* spinel Yb2CdS4: rev-vdW-DF2 formation energy from the elements -1.43 eV/atom
* Ni2TiSn (space group Fm-3m): PET-OMATPES (a learned potential that was trained on r²SCAN), at its own relaxed structure and not DFT's formation energy from the elements -0.43 eV/atom [experimental value: formation enthalpy = -187 kJ/mol (298 K, direct reaction calorimetry)]
* half-Heusler LiCdP: PBEsol a 6.036 angstrom [experimental value: a = 6.087 Å (MgAgAs type)]
* β-GaN: BLYP ω_max(Γ) with LO-TO splitting 672 1/cm, zone-centre longitudinal optic mode frequency 672 1/cm [experimental value: zone-centre LO phonon = 742 cm⁻¹ (zincblende)]
* huntite-type GdFe3(BO3)4: PBE+U (remark: in its own antiferromagnetic order) total magnetic moment per atom 0.00 μ_B/atom
* cotunnite-type CaH2 (space group Pnma): rev-vdW-DF2 volume per atom 11.6 Å³ per atom [experimental value: volume = 11.98 Å³/atom (diffraction)]
* double perovskite La2MgTiO6: HSEsol optical dielectric constant 4.51
* Li2B4O7 (space group I41cd): RPBE (remark: it relaxed far from the starting structure; of the electrons alone, at long wavelengths) refractive index n 1.57, birefringence 0.0547 [experimental value: refractive index = 1.5968 (at 1100 nm, in the basal plane, 293 K), size of the birefringence = 0.055 (at 1014 nm)]
* NiO (space group Fm-3m): r²SCANh (remark: without LO-TO splitting) highest-frequency Γ mode without LO–TO splitting 395 1/cm [experimental value: highest zone-centre phonon = 399 cm⁻¹ (at room temperature, by infrared reflectivity, on a single crystal)]
* CaFe4Sb12 (space group Im-3): MS2 total magnetic moment per atom 0.12 μ_B/atom
* Ba2B6O9(OH)4 (space group P21): revTPSS a 6.851 angstrom, unit cell dimension b 8.749 angstrom, unit-cell parameter c 8.523 angstrom, crystallographic angle β 100.89 °
* tetragonal LaC2 (space group I4/mmm): optB88-vdW a 3.941 angstrom, unit-cell parameter c 6.574 angstrom [experimental value: a = 3.934, c = 6.572 Å (CaC2 type, 297 K, neutron diffraction)]
* Sn4As3 (space group R-3m): r²SCAN+D4 (remark: the same as without the splitting, since it is a metal in r²SCAN+D4) ω_max(Γ) with LO-TO splitting 173 1/cm
* Ba5 Nb4 O15 (space group P-3m1): PBE0 static relative permittivity 101.0 [experimental value: static permittivity = 39 (ceramic, at 4.7 GHz)]
* Ba1 Ga4 Se7 (space group Pc): r2SCAN theoretical direct gap E_g^dir 2.11 eV [experimental value: band gap = 2.91 eV (80 K)]
* CsCl-type TmCd (space group Pm-3m): PBE+D3 bulk modulus B 67 GPa
* P2 S6 Sn2 (space group Pc): optB88-vdW a 6.630 angstrom, unit cell dimension b 7.512 angstrom, unit-cell parameter c 11.401 angstrom, crystallographic angle β 124.09 ° [experimental value: a = 6.523 Å (293 K, X-ray powder diffraction, on the paper's own axes)]
* cubic perovskite RbCoF3: optB88-vdW (remark: in its own antiferromagnetic order) total magnetic moment per atom 0.00 μ_B/atom
* Cu1 La3 O2 S3 (space group Pnma): RPBE volume per atom 20.1 Å³ per atom [experimental value: volume = 19.20 Å³/atom (diffraction)]
* Au1 Eu1 Sb1 (space group P63/mmc): HSE06+D3 m_spin(Eu) 6.95 μ_B
* tetragonal BaTiO3 (space group P4mm): LAK theoretical direct gap E_g^dir 2.88 eV [experimental value: smallest direct gap = 3.05 eV (298 K, optical absorption)]
* NaFeO2 (space group Pna21): PBE volume per atom 13.8 Å³ per atom [experimental value: volume = 13.60 Å³/atom (diffraction)]
* orthorhombic perovskite NaOsO3: MS2 a 5.367 angstrom, unit cell dimension b 7.548 angstrom, unit-cell parameter c 5.310 angstrom [experimental value: a = 5.383, b = 7.576, c = 5.324 Å (powder, X-ray diffraction at ambient conditions, on the paper's own axes)]
* antifluorite Na2O: PET-MAD (a learned potential that was trained on r²SCAN), at its own relaxed structure and not DFT's formation energy from the elements -1.36 eV/atom [experimental value: formation enthalpy = -99.4 kcal/mol, or -1.44 eV/atom (anti-fluorite, 298 K)]
* jeppeite (K2Ti6O13): PBE volume per atom 13.0 Å³ per atom [experimental value: volume = 12.73 Å³/atom (diffraction)]
* orthorhombic ZnGeN2 (space group Pna21): SCAN a 5.446 angstrom, unit cell dimension b 6.419 angstrom, unit-cell parameter c 5.187 angstrom [experimental value: a = 6.44, b = 5.467, c = 5.191 Å (ordered orthorhombic, wurtzite-derived, Pna21 setting, x-ray diffraction, on the paper's own axes)]
* B4 Cr3 (space group Immm): r²SCAN0 (remark: in its own antiferromagnetic order) total magnetic moment per atom 0.00 μ_B/atom
* YVO4 (space group I41/amd): MS2 (remark: without LO-TO splitting) highest-frequency Γ mode without LO–TO splitting 908 1/cm [experimental value: highest zone-centre phonon = 891.1 cm⁻¹ (Raman)]
* NaV2O5 (space group Pmmn): r²SCAN+rVV10, with PBEsol+U's ε∞ static relative permittivity 13.4 [experimental value: static permittivity = 10.2 (single crystal, along a, far-infrared interference fringes at 1.2 THz)]
* rock salt SmS (space group Fm-3m), 4f electrons treated as valence: B3LYP a 6.071 angstrom [experimental value: a = 5.967 Å (rock salt (NaCl type), black phase, 300 K, x-ray diffraction)]
* Ba5 O15 Ta4 (space group P-3m1): revPBE+D3 static relative permittivity 42.5 [experimental value: static permittivity = 28 (powder, microwave resonator)]
* LiNiPO4 (space group Pnma): PBEsol a 9.946 angstrom, unit cell dimension b 5.821 angstrom, unit-cell parameter c 4.666 angstrom [experimental value: a = 10.03, b = 5.847, c = 4.677 Å (olivine, orthorhombic, single crystal, 300 K, Pnma setting, neutron diffraction, on the paper's own axes)]